First-principles data

## La2NiGa3 (P6/mmm), (20-21) surface, no spin
r²SCAN results
surface energy σ: 0.98 J/m²

## CdSb (R-3m)
r²SCAN+D4 results
net spin moment: 0.00 μB per atom

## L21 Mn₂TiSi, double counting: fixed, bands: pbesol, kelvin: 600
PBEsol+DMFT at 600 K with a fixed double counting, paramagnetic results
paramagnetic DMFT band gap: 0.0 eV
DFT+DMFT mass enhancement factor: 1.92
γ per formula unit (DMFT): 26.1 mJ/(mol K²)
long-time μ_loc (DMFT): 0.81 μB
instantaneous local moment (DFT+DMFT): 2.05 μB

## Sr2Gd2O5 (R-3m)
r²SCAN results
formation energy: -3.37 eV atom⁻¹

## Na2TeI6 (Fddd)
r²SCAN+rVV10 results
shear elastic modulus: 5 GPa
Young modulus: 14 GPa

## Cr₂Pd₂Pt (I4/mmm)
r²SCAN results
largest atom-resolved magnetic moment: 3.13 μB
magnetisation μ0M: 0.00 T
magnitude of the spin polarisation P at the Fermi energy: 0.00 %
FM stabilisation energy against the most favourable competing order: -382 meV per magnetic atom

## FeAl (Imma)
revTPSS results
atomic volume: 12.3 A^3/atom
measured: FeAl (Pm-3m): volume 12.32 Å³/atom (diffraction)

## CuHf₂O₅ (P1̄)
r²SCAN results
formation energy: -2.96 eV atom⁻¹

## Cu₆ZnO₈ (Fm3̄m)
r²SCAN results
formation energy: -0.80 eV atom⁻¹

## LaMnRhO₄ (P2₁/c)
r²SCAN+U results
net spin moment: 0.00 μB per atom

## Mg3FeInN4 (Cc)
r²SCAN results
largest atom-resolved magnetic moment: 3.32 μB
magnetisation μ0M: 0.00 T

## Ca₇La₂Y₂O₉ (I4/mmm)
r²SCAN results
density: 4.56 g/cm^3
energy relative to the most stable decomposition products: 45 meV atom⁻¹
cohesive energy Ec: 5.67 eV atom⁻¹
N(EF): 0.15 per eV per atom